DFT results

At the optB88-vdW level, Ruddlesden-Popper Ba₂SnO₄ shows a volume of 17.2 Å³ per atom. When Ba2SnO4 (I4/mmm) is measured, the volume is 16.17 Å³/atom (diffraction). At the GGA-PBEsol level, ScGaPAs (P3m1, no. 156) (remark: doubtful) shows an electron effective mass of 0.58 mₑ. According to GGA-PBEsol, CdZn₂Sb₂ (P3̄m1, no. 164) has a stiffness matrix element C33 of 95.42 GPa, a stiffness matrix element C44 of 15.34 GPa, a polycrystalline Poisson's ratio ν (Hill average) of 0.349, a polycrystalline longitudinal elastic wave velocity v_l of 3.407 km s⁻¹, a polycrystalline transverse sound velocity of 1.643 km s⁻¹ and a Debye temperature Θ_D from the average sound velocity of 192.3 K. According to GLLB-SC, wurtzite MgSe (+1% biaxial strain in the (0001) plane) has an electron effective mass of 0.24 mₑ. At the DFT-LDA level, zinc-blende BP (F4̄3m, no. 216) shows a volume of 11.3 Å³ per atom. As measured, it has a volume of 11.77 Å³/atom (diffraction). At the HSE06@PBE level, Al₃PSb₂ (I4̄m2, no. 119) (+3.38% shear strain between [001] and [100]) shows a calculated E_g of 1.40 eV. According to GGA-PBE, alpha-Ta2C (P-3m1) has a formation energy per atom of -0.65 eV per atom. Experimentally, it has a formation enthalpy of -51 kcal/mol, or -0.737 eV/atom (298 K). At the PBEsol on HSE06 bands with spin–orbit coupling level, zinc-blende InP (F-43m) (-2% biaxial strain in the (110) plane) shows an electron mobility averaged over all directions at 300 K of 3488 cm²/Vs, an electron mobility at 300 K averaged over directions in the strained plane of 3398 cm²/Vs, a μ_e at 300 K (⊥ strained plane) of 3667 cm²/Vs, a hole mobility at 300 K averaged over x, y and z of 276.5 cm²/Vs, a hole mobility at 300 K averaged over directions in the strained plane of 369.4 cm²/Vs and a hole drift mobility perpendicular to the plane of strain (T = 300 K) of 90.67 cm²/Vs. In experiments on InP (cubic, -43m, F-43m), the electron mobility is 4600 cm²/(V s) (300 K, undoped). In experiments on unstrained InP (F-43m), the hole mobility is 150 cm²/(V s) (low-field). At the rev-vdW-DF2 level, Nb₂AlC MAX phase (P6₃/mmc, no. 194) shows an electronic density of states near the Fermi level (within about 0.2 eV) of 0.396 states/eV per atom. At the LAK level, MgO (+0.8% uniaxial strain along [001]) shows an electron effective mass of 0.37 mₑ. According to DFT-LDA, rock-salt CaS (Fm3̄m, no. 225) (+0.8% biaxial strain in the (111) plane) has a volume of 21.9 Å³ per atom. Measurements on unstrained CaS (Fm-3m) find a volume of 23.03 Å³/atom (diffraction). According to PET-MAD-S 1.6 (machine-learned potential), Nb₂MoRu (P4/mmm, no. 123) has a volume of 16.3 Å³ per atom.